Simulation summary

monoclinic CdS in C2, No. 5 by DFT-r2SCAN (remark: doubtful: this method may have relaxed the cell to another structure than the given one) -> calculated VBM–CBM gap 1.44 eV; vs experimental value: CdS (P63mc): band gap = 2.42 eV
D022 TiAl3 by DFT-HSE06 -> ΔE_f -0.44 eV/atom; vs experimental value: formation enthalpy = -34 kcal/mol, or -0.369 eV/atom
Ca4H6BrCl in C2/m, +1.5% biaxial strain in the (010) plane, other dimensions held by DFT-r2SCAN -> static relative permittivity 14.6
monoclinic Ag2CdGeS2Te2 in C2, No. 5 by DFT-r2SCAN -> calculated VBM–CBM gap 0.54 eV
hexagonal NbO in P-6m2, No. 187 by DFT-HSE06 -> min. optical phonon freq. at Γ (imag. as negative) 295.7 cm-1
tetragonal CuAgHgGeS4 in I-4, No. 82 by DFT-HSE06 -> ΔE_f -0.36 eV/atom
cubic CdSe in Fm-3m, No. 225, at 2 GPa by SCAN -> volume 22.2 Å3/atom; vs experimental value: CdSe (P63mc) at ambient pressure: volume = 28.05 Å³/atom (diffraction)
palmierite-type Sr3V2O8, -1.5% biaxial strain in the (10-10) plane by DFT-r2SCAN -> lattice strain perpendicular to the (10-10) planes 1.496 %
rhombohedral InGa5Al2P8 in R3m, No. 160, on the lattice of InGa5Al2As8 by DFT (LDA) -> calculated VBM–CBM gap 0.40 eV
tetragonal Ga3BN2P2 in P-4m2, No. 115, on the lattice of Al3BN2P2 by DFT-HSE06 -> calculated min. direct gap 1.165 eV
Hf2CSn MAX phase by DFT-PBEsol -> volume 17.0 Å3/atom
orthorhombic HfGa5 in Cmmm, No. 65 by PET-MAD-S 1.6 (machine-learned potential) -> min. optical phonon freq. at Γ (imag. as negative) 50.22 cm-1
orthorhombic Sn3Si2Ge in Imm2, No. 44, -1.5% biaxial strain in the (001) plane by PBE0-1/3 -> calculated min. direct gap 2.231 eV, E_strained − E_unstrained 4.683 meV per atom, average of the two in-plane principal stresses (tension taken as positive) -1.873 GPa
rhombohedral Hf2Cr3Mn in R-3m, No. 166, +1.2% uniaxial strain along [11-20] by DFT-PBEsol -> N(E) within ~0.2 eV of E_F 0.686 states/eV per atom, E_strained − E_unstrained 1.286 meV per atom, uniaxial stress (+ tensile, − compressive) 2.481 GPa
TaNbO2Br4I2 in Cm by r2SCAN+D3(BJ) -> volume 28.0 Å3/atom
tetragonal SnSi3 in P-4m2, No. 115, at 0.5 GPa by MS0 -> volume 23.2 Å3/atom
rhombohedral Ga3AlP3Sb in R3m, No. 160 by PET-OMAD-S (machine-learned potential) -> ΔE_f -0.31 eV/atom
triclinic K3ZnF6 in P-1, No. 2, +3% biaxial strain in the (001) plane, other dimensions held by DFT-HSE06 (remark: doubtful: a missing or small moment may come from starting with too little spin, or none) -> calculated VBM–CBM gap 0.00 eV
orthorhombic La4IrIn3 in Pmm2, No. 25 by DFT-PBEsol -> min. optical phonon freq. at Γ (imag. as negative) -34.35 cm-1
trigonal GaGeIO6 in P312, No. 149 by DFT-r2SCAN (remark: without LO-TO splitting) -> highest Γ-point phonon frequency 660 cm-1
tetragonal BaMgPt2Al in I-4m2, No. 119 by DFT-r2SCAN -> ΔE_f -0.90 eV/atom
cubic HfTiV4 in F-43m, No. 216 by DFT-PBEsol -> N(E) within ~0.2 eV of E_F 2.266 states/eV per atom
rhombohedral YMn2Hg in R3m, No. 160 by BEEF-vdW -> N(E) within ~0.2 eV of E_F 0.986 states/eV per atom, mean magnitude of the group velocity on the Fermi surface 1.887 10⁵ m/s, spin polarization near the Fermi level -52.36 %, max. atomic spin moment m_s 2.622 μB
orthorhombic PtPO2F6 in Cmmm, No. 65 by HSE06+D3(BJ) (remark: doubtful) -> calculated VBM–CBM gap 1.31 eV